formula, symmetry, system, theory, remark, result, experimental value
monoclinic In3PAs2, "Cm, no. 8", "Va_{In}^{0} center (site 5 of 6), 36-atom simulation cell", r²SCAN, "doubtful: the moment doesn't fit the electron count, so bands are partly filled on this k-mesh", calculated widest gap near the Fermi level 0.334 eV; calculated gap between filled and empty levels 0.000 eV, "undoped In3PAs2 (alloy, F-43m): band gap 0.7 eV (0 K, transmission edge and photoluminescence)"
monoclinic Co2Ni3, "C2/m, no. 12", -, WC, -, calculated band gap 0.00 eV, -
monoclinic InAl2B2As5, "Cm, no. 8", -, r²SCAN, -, hole mass (harmonic mean over directions) 0.342 m_e, -
Ta2VPd9, P4/mmm, "neutral Pd-on-Ta antisite, 24-atom cell", GGA-PBEsol, not the ground state, mean outward shift of the defect site's first shell of neighbours 0.034 Å; largest shift of a host atom 0.139 Å, -
(101) tetragonal Ta5Rh4Pd surface, "P4/mmm, no. 123", 11.2 Å slab, PET-OMat-S (machine-learned potential), -, surface energy 2.40 J/m², -
(100) tetragonal ordered SnS0.2Se0.8 surface, "I4/mmm, no. 139", 4.2 Å slab, DFT-LDA, -, ionization energy 5.04 eV, -
monoclinic CaSnAs2O8, "C2/m, no. 12", "Va_{O}^{0} center (site 3 of 3), 48-atom supercell, elemental reference states", MACE-MPA-0+D3(BJ) (machine-learned potential), -, formation energy 3.16 eV, -
orthorhombic CaCuSn, "Pnma, no. 62", "Pb_{Sn} center, 1 out of 8", HSE12s, -, density of states within about 0.4 eV of the Fermi level 0.362 states/eV per atom, -
monoclinic Hg3CdSe2Te2, "Cm, no. 8", -, r²SCAN, -, volume 32.4 Å³ per atom, -
Ru2PtNiAl4, P4/mmm, -, HSE, -, density of states within about 0.4 eV of the Fermi level 0.186 states/eV per atom, -
rhombohedral Ba2La2CoTe2O12, "R-3, no. 148", "F_{i}^{0} center, 38-atom supercell, elemental reference states", r²SCAN, -, formation energy 0.15 eV, -
tetragonal Nb2Rh9Zn, "P4/mmm, no. 123", "Va_{Rh}^{0} center (site 1 of 4), 48-atom supercell, elemental reference states", HSE, doubtful: it includes the strain energy of another functional's geometry, formation energy 2.46 eV, -